Simulation summary

r²SCAN predicts that Li2AgP (P63/mmc) has a lattice parameter a of 4.331 angstrom and a c of 7.610 angstrom.

GGA-PBE gives substitutional arsenic on the germanium site in GeSi5 (P-3m1) (1 in 8) a lattice parameter a of 3.909 angstrom, a c of 19.02 angstrom, a mean dopant-site bond length (CN = 4) of 2.449 angstrom and a per-atom volume change ΔV/V_0 of -0.209 %.

GGA-PBEsol gives a sheet of AlGaSeS a lattice parameter a of 3.657 angstrom, a cell parameter along the b axis of 9.820 angstrom, a mean nearest-neighbour (NN) spacing of 2.377 angstrom, a thickness between the outermost atoms of 3.109 angstrom, an average distance d_avg from Ga to the 4 nearest atoms of 2.480 angstrom and an average distance d_avg from Al to the 4 nearest atoms of 2.386 angstrom.

GGA-PBEsol predicts that ZnBi (Pbca) has a lattice parameter a of 6.378 angstrom, a cell parameter along the b axis of 7.946 angstrom, a c of 8.294 angstrom, a ρ of 8.670 g/cm^3, a mean nearest-neighbour (NN) spacing of 2.686 angstrom and a min. internuclear distance of 2.642 angstrom.

r²SCAN gives substitutional palladium on the nickel site (6-fold site) in Hf4Ni7Ge6 (Im-3m) (14.3% Pd) a lattice parameter a of 7.897 angstrom, a mean dopant-site bond length (CN = 6) of 2.549 angstrom and a per-atom volume change ΔV/V_0 of 2.248 %.

GGA-PBE predicts that substitutional cadmium on the indium site in CuAu-ordered InGaSb2 (12.5% Cd) has a lattice parameter a of 4.517 angstrom, a c of 6.492 angstrom, a mean dopant-site bond length (CN = 4) of 2.816 angstrom and a per-atom volume change ΔV/V_0 of -0.328 %.

GGA-PBEsol gives InGa4Sb5 (Cm) a lattice parameter a of 14.53 angstrom, a cell parameter along the b axis of 4.373 angstrom and a c of 10.74 angstrom.

GGA-PBEsol gives As substituting for O (site 1 of 5) in WReO6 (Pmma) (4.17% As) a lattice parameter a of 5.480 angstrom, a cell parameter along the b axis of 3.747 angstrom, a c of 10.69 angstrom, a mean dopant-site bond length (CN = 2) of 2.091 angstrom and a per-atom volume change ΔV/V_0 of 1.997 %.

r²SCAN predicts that a sheet of MgFeClI2Br has a lattice parameter a of 3.887 angstrom, a cell parameter along the b axis of 6.786 angstrom, a mean nearest-neighbour (NN) spacing of 2.654 angstrom, a thickness between the outermost atoms of 3.477 angstrom, an average distance d_avg from Br to the 3 nearest atoms of 2.676 angstrom and an average distance d_avg from I to the 3 nearest atoms of 2.847 angstrom.

GGA-PBE predicts that V2B3 (Cmcm) has a lattice parameter a of 3.036 angstrom, a cell parameter along the b axis of 18.40 angstrom, a c of 2.978 angstrom, a ρ of 5.363 g/cm^3, a mean nearest-neighbour (NN) spacing of 1.944 angstrom and a min. internuclear distance of 1.724 angstrom. Measurements on V2B3 (Cmcm) find a = 3.06, b = 18.429, c = 2.984 Å (diffraction, on the paper's own axes).

GGA-PBEsol predicts that substitutional zirconium on the tantalum site (site 2 of 2) in Ta2NbWC4 (P3m1) (1 in 8) has a lattice parameter a of 3.114 angstrom, a c of 10.57 angstrom, a mean dopant-site bond length (CN = 6) of 2.282 angstrom and a per-atom volume change ΔV/V_0 of 0.823 %.

PBE+D3(BJ) predicts that substitutional magnesium on the bismuth site in Bi2Sb2SeTe5 (P-1) (1 in 6) has a lattice parameter a of 4.264 angstrom, a cell parameter along the b axis of 7.354 angstrom, a c of 10.21 angstrom, a mean dopant-site bond length (CN = 6) of 2.929 angstrom and a per-atom volume change ΔV/V_0 of -2.414 %.

GGA-PBEsol gives Ag4CuAl5 (P-6m2) a lattice parameter a of 2.902 angstrom and a c of 21.52 angstrom.

r²SCAN predicts that Ru4AsP (P4mm) has a lattice parameter a of 3.808 angstrom and a c of 5.870 angstrom.

r²SCAN gives Sn substituting for Sb in Al2AsSb (R3m) (1 in 7) a lattice parameter a of 4.172 angstrom, a c of 20.78 angstrom, a mean dopant-site bond length (CN = 4) of 2.611 angstrom and a per-atom volume change ΔV/V_0 of -0.064 %.

r²SCAN predicts that substitutional lead on the germanium site in CaPd2Ge2 (I4/mmm) (1 in 10) has a lattice parameter a of 4.416 angstrom, a c of 10.00 angstrom, a mean dopant-site bond length (CN = 5) of 2.776 angstrom and a per-atom volume change ΔV/V_0 of 3.737 %.

r²SCAN predicts that Ti substituting for Ta in Ta2Nb3N5 (P-6m2) (1 in 8) has a lattice parameter a of 2.944 angstrom, a c of 14.35 angstrom, a mean dopant-site bond length (CN = 6) of 2.214 angstrom and a per-atom volume change ΔV/V_0 of -0.498 %.

r²SCAN predicts that NbWTi2O8 (Cm) has a lattice parameter a of 9.885 angstrom, a cell parameter along the b axis of 3.803 angstrom and a c of 7.972 angstrom.

GGA-PBEsol gives substitutional tin on the indium site (3-fold site) in In2NAs (R3m) (25% Sn) a lattice parameter a of 3.931 angstrom, a c of 19.47 angstrom, a mean dopant-site bond length (CN = 3) of 2.314 angstrom and a per-atom volume change ΔV/V_0 of 2.053 %.

r²SCAN gives substitutional nitrogen on the oxygen site in ThHf2O6 (P-31m) (16.7% N) a lattice parameter a of 5.494 angstrom, a c of 4.961 angstrom, a mean dopant-site bond length (CN = 3) of 2.258 angstrom and a per-atom volume change ΔV/V_0 of 2.163 %.

GGA-PBEsol gives substitutional sulfur on the oxygen site (site 1 of 3) in HfTi3O8 (C222) (1 in 24) a lattice parameter a of 5.451 angstrom, a cell parameter along the b axis of 9.808 angstrom, a c of 5.471 angstrom, a mean dopant-site bond length (CN = 3) of 2.349 angstrom and a per-atom volume change ΔV/V_0 of 1.890 %.

GGA-PBEsol gives Zn3SeTe2 (P3m1) a lattice parameter a of 4.197 angstrom, a c of 10.26 angstrom, a ρ of 5.627 g/cm^3, a mean nearest-neighbour (NN) spacing of 2.533 angstrom and a min. internuclear distance of 2.442 angstrom.

GGA-PBEsol predicts that Pt5Rh3 (I4/mmm) (under -0.5% of biaxial strain in the (001) plane) has a lattice parameter a of 5.445 angstrom and a c of 7.768 angstrom.

GGA-PBE gives As substituting for Si (site 4 of 5) in CGeSi14 (P-42m) (1 in 28) a lattice parameter a of 5.387 angstrom, a c of 10.59 angstrom, a mean separation between the doped site and its nearest neighbour (NN) of 2.227 angstrom and a per-atom volume change ΔV/V_0 of 0.604 %.